DFT results

formula	symmetry	system	method	calculated minimum direct band gap [eV]	lab value
3C-SiC	F-43m, cubic	+0.8% uniaxial strain along [110]	rSCAN	5.021	unstrained SiC (3C, F-43m): smallest direct gap = 6.0 eV (298 K)
zinc-blende CdSe	F-43m, cubic	+2.4% biaxial strain in the (111) plane	GW (G0W0 from PBE)	1.044	unstrained CdSe (sphalerite, F-43m): band gap = 1.7 eV (300 K, direct)
rhombohedral ordered Ga0.5Al0.5N	R-3m, rhombohedral	+2% biaxial strain in the (11-20) plane	DFT-PBE	2.457	-
tetragonal YPS4	I-4, tetragonal	-	HSE06@PBE	3.217	-
wurtzite ZnO	P6_3mc, hexagonal	at 5 GPa	GW (G0W0 from PBE)	1.881	ZnO (P63mc) at ambient pressure: band gap = 3.2 eV (bulk)
BN	F-43m	-	B3PW91	10.85	BN (hexagonal (layered), P63/mmc): smallest direct gap = 6.42 eV (film, 300 K, photocurrent excitation spectroscopy)
macedonite (PbTiO3)	-	-1.6% biaxial strain in the (001) plane	GW (G0W0 from PBE)	4.529	-
hexagonal Y2O3	P-3m1, trigonal	-	hybrid DFT (HSE06)	6.186	Y2O3 (cubic, Ia-3): band gap = 5.6 eV
trigonal Al2BP3	P3m1, trigonal	-	DFT-PBEsol	1.211	-
trigonal ZnSiN2	P3m1, trigonal	+1% biaxial strain in the (10-10) plane	hybrid DFT (HSE06)	1.927	-
zinc-blende ZnS	F-43m, cubic	-	DFT-PBEsol	2.082	band gap = 3.6 eV (sphalerite, at Γ)
Ca3NSb	Pm-3m	+3.6% uniaxial strain along [001], other dimensions held	DFT-PBE	0.326	-
tetragonal Al2BAs3	I-4m2, tetragonal	-1% biaxial strain in the (110) plane	hybrid DFT (HSE06)	1.533	-
cubic Na2O	Fm-3m, cubic	at 5 GPa	DFT-PBEsol	2.289	-
tetragonal ordered GaP0.75As0.25	P-4m2, tetragonal	-	GW (G0W0 from PBEsol)	1.971	-
trigonal AlBP2	P3m1, trigonal	-0.5% biaxial strain in the (11-20) plane	DFT-PBEsol	1.194	-